Computed values

PtSrNaH₃ (space group P6₃/mmc) was studied in HSE06, where its calculated Eg^dir equals 1.82 eV, its ρ equals 5.69 g/cm^3 and its signed distance to the hull of all other phases (positive above) equals 52 meV per atom.
Within r2SCAN+U+rVV10, Cr(OH)2F·H2O (space group P21) is found to have a calculated Eg^dir of 3.19 eV.
Within HSE06, YbBrF (space group P4/nmm) is found to have a calculated Eg^dir of 3.23 eV.
Within r²SCAN, K₄Na₄O₇ (space group P6̄m2) is found to have a calculated Eg^dir of 2.28 eV.
Within r2SCAN+U, K2MnWO5 (space group P4mm) is found to have a calculated Eg^dir of 1.15 eV.
WCaO₄ (space group P2/c) was studied in r²SCAN, where its calculated Eg^dir equals 4.01 eV.
GaLuN₂ (space group P3m1) was studied in r²SCAN, where its calculated Eg^dir equals 2.01 eV.
AlInBaSe₄ (space group I222) was studied in HSE06, where its calculated Eg^dir equals 3.37 eV.
Within r2SCAN+U, Fe₄F₁₃ (space group P4̄m2) is found to have a calculated Eg^dir of 3.59 eV.
Within HSE06+D3, KSbS₂ (space group Cc) is found to have a calculated Eg^dir of 2.32 eV, a ρ of 3.58 g/cm^3 and a signed distance to the hull of all other phases (positive above) of 31 meV per atom. In experiments on KSbS2 (C2/c), the band gap is 1.67 eV (polycrystal, 300 K, database entry flagged as not calculated). In experiments on KSbS2 (monoclinic, C2/c), the density is 3.26 g/cm³ (X-ray density).
Ba₂SbCl (space group Pnma) was studied in r²SCAN, where its calculated Eg^dir equals 1.16 eV.
Within HSEsol, Cu₂CaTeBr₂ (space group P3̄m1) is found to have a calculated Eg^dir of 1.59 eV, a bandgap calculated with spin–orbit coupling (SOC) of 0.39 eV, a ρ of 4.71 g/cm^3 and a signed distance to the hull of all other phases (positive above) of 4 meV per atom.